DFT results

With HSE, we obtain for indium substituting for strontium (In_Sr) in orthorhombic Sr2SnO4 (distrontium stannate) [Cmce] (1/8 substitution) a calculated largest gap near EF of 2.049 eV, a calculated ε(lowest unoccupied) − ε(highest occupied) of 0.927 eV, a M_tot per cell of 1 μ_B and a largest atomic spin magnetic moment of 0.177 μ_B. Experimentally, undoped Sr2SnO4 (Cmce) has an optical gap of 4.6 eV (roughly, at an unstated temperature, by optical absorption).
Calculations on rhombohedral Ag3AuSe2 [R32] with HSE yield a calculated largest gap near EF of 0.619 eV and a calculated ε(lowest unoccupied) − ε(highest occupied) of 0.619 eV. Measurements on Ag3AuSe2 (I4132) find a band gap of 0.9 eV (powder, diffuse reflectance).